Calculated properties

When O on N's site next to Si on Al's site in wurtzite AlN [P63mc] (charge +1, spin 1/2, about Cs symmetry, nucleus: Al with 4 N at 1.88 to 1.91 Å, 2.99 Å from the atom with the most spin, mean of 2 alike) is calculated with PBEsol on HSE06 geometries (remark: this charge is never the stable one), the quadrupole coupling constant CQ(²⁷Al) is 3.68 MHz and the site spin magnetisation (Voronoi-cell integration) is 0.009 electrons.

We ran RPBE//rev-vdW-DF2 on the reaction Ru(CH3C(CH)CHC(CH2)CH3)* → Ru* + CH3C(CH)CHC(CH2)CH3* on Ru(10-15) precovered with 13.3 O per nm² (1.35 nm² cell) (remark: this method puts whole depositions too far uphill; the layer rearranges into a higher form than its reference, and a lower one may exist; the search may have missed a lower arrangement of the layer) and found that its ΔE_rxn (species adsorbed separately) is 1.94 eV.

We ran binary-encounter-Bethe (BEB) theory on G0W0 levels//ωB97X-D3(BJ) on gaseous SbH(iPr)2 (name: hydridodiisopropylantimony) (remark: this method missed its lab check) and found that its maximum of the total ionization cross section σ_ion(E) for electron collisions is 23.6 Å².

We ran rev-vdW-DF2//r2SCAN+rVV10 on the reaction O-Si(OMe)3* + H2O → O-Si(OH)(OMe)2* + MeOH (co-reactant's ligand exchange; following O-H* + Si(OMe)4 → O-Si(OMe)3* + MeOH; the grafted Si is bonded to one O of the surface) on a-SiO₂ with 4.1 OH/nm² (1.45 nm² cell) (remark: not checked against measurements; one patch of a glass that a learned potential made) and found that its E_ads before reaction (negative = bound) is -0.44 eV, its reaction energy ΔE, separated reactants → separated products is 0.25 eV, its reaction energy from separated reactants to separated products, best site found is 0.00 eV, its reaction energy from separated reactants to adsorbed products, before desorption is -0.06 eV and its desorption energy of the volatile product is 0.31 eV.

When ZnO (zinc(II) oxide) [P6₃mc, No. 186] (wurtzite structure, in biaxial tension in (11-20), equal strains in the plane, free along its normal) is calculated with PBEsol, the true stress averaged over the two in-plane directions at ε_biax = 16% is 17.9 GPa.

We ran ωB97M-V//ωB97X-D3(BJ) on the reactant complex of the gas-phase protolysis Mo(OH)3Cl + H2O → Mo(OH)4 + HCl (triplet) (remark: not checked against measurements) and found that its H(298 K) − ΣH(free reactants, 298 K) is -56.6 kJ mol⁻¹.

We ran rev-vdW-DF2//r2SCAN+rVV10 on HCOOH on the GaN(0001) surface with 3/4 ML OH and 1/4 ML H₂O on the top Ga atoms (coverage 0.95 per nm², intact) (remark: not checked against measurements; the slab has an unscreened polarization field; the surface is metastable, as it has a lower form) and found that its adsorption energy, defined as E(adsorbate/surface) − E(surface) − E(free adsorbate) is -0.74 eV.

In experiments on CoTi (Pm-3m), the formation enthalpy is -82.6 kJ/mol, or -0.428 eV/atom (298 K, direct synthesis calorimetry). When CoTi [Pm-3m] is calculated with RPBE on rescaled r2SCAN geometries (remark: run without spin, though r2SCAN and PBEsol would make the crystal ferromagnetic), the E_f is -0.35 eV per atom.

We ran r2SCAN molecular dynamics on the recoil ejection of WCl from the surface of (110) surface of tungsten, initially bare, with 3.5 chlorine atoms added per square nanometer (kick along the outward normal to the group WCl as a whole with ligands that it shared with its neighbours, which has 10 W-W and 2 Cl-W bonds to the surface and whose W lies 1.91 Å below the highest atom, 0.85 nm² cell at 0 K, one trajectory after a recoil of 12.74 eV) and found that its max. displacement in the slab as the WCl group gets clear is 0.18 Å.

We ran r²SCAN on a Zn atom (neighbours O at 1.86, 1.92, 2.05 and 2.28 Å; nearest metal Ga at 2.73 Å; 1.53 Å from the defect) at an O vacancy (charge +2; the missing O was bonded to 2 Ga and 1 Zn; nearest metals Zn at 1.5 Å, Ga at 2.1 Å, Ga at 2.9 Å, Zn at 3.1 Å and Ga at 3.3 Å) in Ga-Zn-O in the amorphous phase (Ga:Zn at. ratio 1:1) (remark: such values missed their lab check; a learned potential made the glass; includes a lasting rearrangement of the glass; the sign means little, as η is near 1) and found that its C_Q(⁶⁷Zn) is 34.6 MHz and its quadrupolar asymmetry is 0.90.

When an In atom (bonded to 5 O and 1 H; to 6 O without the defect; 1.90 Å from the defect) at an O vacancy holding two H (charge 0; as two H on metals; the missing O was bonded to 2 In and 1 Zn; nearest metals Zn at 2.0 Å, In at 2.2 Å, In at 2.5 Å, Zn at 2.7 Å and In at 3.5 Å) in In-Zn-O in the amorphous phase (In:Zn at. ratio 5:1) is calculated with HSE06 on r2SCAN geometries (remark: such values missed their lab check, which had only other elements; a learned potential made the glass; includes a lasting rearrangement of the glass), the nuclear quadrupole interaction constant C_Q(¹¹⁵In) is -223 MHz.

When the breaking of the Ta-O bond in a cluster model of Ta₂O₅, TaO(OH)₂-OTaO(OH)₂, on reaction with HF in the aqueous phase (4 further explicit waters, etchant at 1 mol/L, a path on which the metal first binds the new group) is calculated with ωB97M-V/C-PCM//B3LYP-D4 (remark: this method missed its lab check; the vibrations don't confirm a saddle; includes the metal's uptake of water; the metal may hold too few waters; forms with a further bridge, which can be much lower, were left out), the ΔG(TS3, Ta–O cleavage) vs. separated reactants at 25 °C is -101.0 kJ mol⁻¹.

We ran transition-state theory with Eckart tunneling on PW6B95-D3(BJ)//ωB97X-D3(BJ) on the gas-phase reaction Ru(tmm)(CO)2 + C6H5OH → RuH(OC6H5)(tmm)(CO)2 (second reactant: a molecular model of a phenolic hydroxyl; surface modeled: an oxidised carbon mask, or a resist; tmm: trimethylenemethane) (remark: not checked against measurements; in ωB97M-V at 300 °C it's limited by the product's own Gibbs energy, so only an upper bound; a species has a lower, rearranged form; a lower saddle may exist; needs a change of spin, so may be far slower; the path was sought to a higher form of the product, so it may be slower; a species is a high-lying triplet, not what would really form) and found that its log10 k_HPL (singlet pathway, T = 100 °C, k in cm³/molecule/s) is -34.0, its log10 k_HPL (singlet pathway, T = 200 °C, k in cm³/molecule/s) is -29.7, its log10 k_HPL (singlet pathway, T = 300 °C, k in cm³/molecule/s) is -26.9 and its log10 k_HPL (singlet pathway, T = 400 °C, k in cm³/molecule/s) is -24.9.

We ran ωB97X-D3(BJ) on the vapor-phase oxidative addition (OA) step IrH(CO)₃ + Si₂H₆ → IrH(SiH₃)₂(CO)₃ and found that its Hirshfeld charge on Ir in the product is -0.04 e.

When a surface Hf atom (bonded to 6 O, and to O of the adsorbate; 1.0 Å below the adsorbate-free surface's top heavy atom) beside intact adsorbed hexafluoroacetylacetone (enol) on hydroxylated monoclinic HfO2(001), with 7.6 bridging OH per nm² (coverage 0.95 per nm²) is calculated with PBEsol ΔSCF on r2SCAN+rVV10 geometries (remark: its lab check passed, but had no case like this; at best metastable, as a reacted form is lower; less sure for a transition metal in a compound), the binding energy offset of the hafnium 4f7/2 photoemission peak from the substrate's own peak is -0.01 eV.

We ran r2SCAN on HSE06 geometries on a complex of aluminum at the zirconium position and carbon at the oxygen position in monoclinic zirconium dioxide [P2₁/c, No. 14] (charge +2, spin 1/2, on the O site with 3 Zr at a mean 2.09 Å, about C1 symmetry) and found that its sum of Al atomic spin populations is 0.03 electrons, its sum of C atomic spin populations is 0.52 electrons, its sum of O atomic spin populations is 0.27 electrons and its sum of Zr atomic spin populations is 0.18 electrons.